Na6Bi2O in C2/c, (111) surface by r2SCAN (remark: on (111), nearest to Na) => activation barrier Ea for dissociative adsorption of H2(g) calculated with the r2SCAN functional 0.08 eV, activation barrier Ea for H2(ads) dissociation calculated with the r2SCAN functional 0.17 eV, H2 dissociation TS energy (r2SCAN) 0.08 eV
aluminum fluoride (Al2F7) in R3m, #160 by r2SCAN => total magnetic moment per atom 0.0 μB per atom
gadolinium indium gallium arsenide (GdIn17Ga18As36) in P-4m2, #115, (100) face by r²SCAN+rVV10 => specific surface energy 0.7 J/m2
HfZrGe2O8 in I-4 by PBEsol => total magnetic moment per atom 0.0 μB per atom
zinc tin phosphide(11-20) surface in R3m, #160 by r²SCAN+rVV10 => ionization potential (IP) 5.1 eV; vs observed: ZnSnP2 (I-42d): ionisation energy = 5.2 eV
B18 Hg2 Mg10 O39 in P3m1, #156 by r2SCAN => bulk modulus 179 GPa
barium beryllium oxide (BaBeO2) in Cmce, #64 by HSE06 => calculated band gap 5.5 eV
intermetallic Ir6ZnAl5(001) surface in Immm, #71 by r2SCAN (remark: on the IrAl side of (001), nearest to Al and Ir) => activation barrier Ea for dissociative adsorption of H2O(g) calculated with the r2SCAN functional 0.00 eV, activation barrier Ea for H2O(ads) dissociation calculated with the r2SCAN functional 0.53 eV, H2O dissociation TS energy (r2SCAN) 0 eV, dissociative chemisorption energy of H2O with fragments on neighbouring sites at the r²SCAN level -1.26 eV